First-principles data

When La7 Ni3 (P63mc) is measured, the volume is 28.83 Å³/atom (diffraction).
Task: estimate the r2SCAN result for La7 Ni3 [P63mc].
Answer: cell volume per atom 28.4 Å³/atom

Task: estimate the r2SCAN result for F1 O1 Ti1 [P4/mmm] (remark: the magnetic order is undecided).
Answer: largest atomic magnetic moment 0.22 μB, μ0M 0.00 T, magnitude of the spin polarisation P at the Fermi energy 0.0 % and magnetic energy difference ΔE = E_other − EFM (lowest-energy other order) -2.1 meV per magnetic atom

Task: estimate the r2SCAN+rVV10 result for B1 K1 N2 Na2 [I4/mmm].
Answer: heat of formation -0.68 eV atom⁻¹

Task: estimate the linear response in PBEsol result for InTaS2 [P-6m2].
Answer: λep 0.45

Task: estimate the HSE06 result for B1 K1 O4 Si1 [P31c].
Answer: theoretical minimum direct band gap 7.31 eV

Q: What does r2SCAN give for Cs1 F3 [Pnnm]?
A: The magnetic moment is 0.00 μB per atom.

Q: What does LAK give for K1 P1 Sr1 [P63/mmc]?
A: The D_calc is 3.09 g/cm³ and the energy relative to competing phases is 49 meV per atom.

Task: estimate the r2SCAN result for H1 Lu1 S1 [P-6m2].
Answer: D_calc 8.23 g/cm³ and cohesive energy Ec 4.91 eV atom⁻¹